Calculated properties

| Compound | Space group | Case | Theory | Remark | Result | measured |
|---|---|---|---|---|---|---|
| Ga2BP2As | I-4m2 | fixed Al2BP2As cell | PBEsol | - | C33 173.5 GPa; C44 69.28 GPa; ν_H 0.231; polycrystalline longitudinal elastic wave velocity v_l 6.245 km/s; v_t (polycrystal) 3.694 km/s; Debye temperature (elastic) 465.3 K | - |
| SnCo2Ti | P4/mmm | +0.5% (001) biaxial strain | PBEsol | - | magnetic moment 0.36 Bohr magnetons per atom | unstrained SnCo2Ti (L2_1 full Heusler, Fm-3m): saturation moment per atom = 0.4875 μB |
| nickel titanate (NiTiO3) | R32 | R32 ordered phase, 12% dissimilar pairs | PBEsol+DMFT | - | largest lasting magnetic moment of any d shell in the paramagnetic regime 1.867 Bohr magnetons; maximum instantaneous local moment of a d shell 1.904 Bohr magnetons | - |
| Ir5W | Amm2 | - | PBEsol | - | density of states N(E) averaged over approximately E_F ± 0.2 eV 0.780 states/eV per atom | - |
| C14H12F12I2N2 | P-1 | under 6 GPa | HSE06+D3(BJ) | doubtful | hole effective mass (harmonic mean over directions) 3.081 m₀ | - |
| Zr3HfCN3 | P4/mmm | - | LDA | doubtful: it includes the strain energy of another functional's geometry | heat of formation -1.91 eV/atom | - |
| TlZnN3O6 | R3 | fixed CdTlN3O6 cell | HSE06 | - | calculated minimum direct band gap 4.083 eV | - |
| V2PdAg | P4/mmm | - | HSE06 | - | heat of formation 0.17 eV/atom | - |